First-principles data

Mn6FeCu (Pm-3) by DFT (PBE) (remark: doubtful) → bulk modulus 264 GPa
YScSi2O7 (C2) by MACE-MPA-0 (machine-learned potential) → bulk modulus 141 GPa
Pt6GeSi2 (P31m) by MACE-MPA-0 (machine-learned potential) → bulk modulus 180 GPa
full-Heusler TaFe2Al by DFT (PBE) → bulk modulus 222 GPa
BaBrI (P3m1) by DFT-LDA → bulk modulus 14 GPa
Nb3Si4As2 (C222) by PET-OMat-S (machine-learned potential) → bulk modulus 158 GPa
MnFe3Ge8 (C222) by PET-OMat-S (machine-learned potential) → bulk modulus 109 GPa
diamond-cubic Ge (Fd-3m) by DFT (PBEsol) → bulk modulus 67 GPa; vs measured: bulk modulus 74.9 GPa (298 K)
rock-salt titanium mononitride (Fm-3m) by DFT (PBEsol) → bulk modulus 303 GPa; vs measured: bulk modulus 288 GPa (rock salt (B1))
Mg2MnZnO4 (P4mm) by SevenNet-l3i5 (machine-learned potential) (remark: not the ground state) → bulk modulus 134 GPa
MnCoAs (P4/nmm) by PET-OMat-S (machine-learned potential) → bulk modulus 100 GPa
In2PSb (P-4m2) by PET-OMAD-S (machine-learned potential) → bulk modulus 51 GPa
yttrium dialuminide (YAl2) (Fd-3m) by DFT (PBEsol) → bulk modulus 84 GPa; vs measured: bulk modulus 80 GPa
CdHg2ZnTe4 (Pmm2) by Stillinger-Weber (force field) → bulk modulus 45 GPa
ZrO2 (P42/nmc) by DFT (PBE) → bulk modulus 168 GPa; vs measured: ZrO2 (P21/c): bulk modulus 159 GPa (powder, 298 K, synchrotron X-ray diffraction under hydrostatic pressure)
Cd2ZnS3 (P3m1) by DFT (PBE) → bulk modulus 58 GPa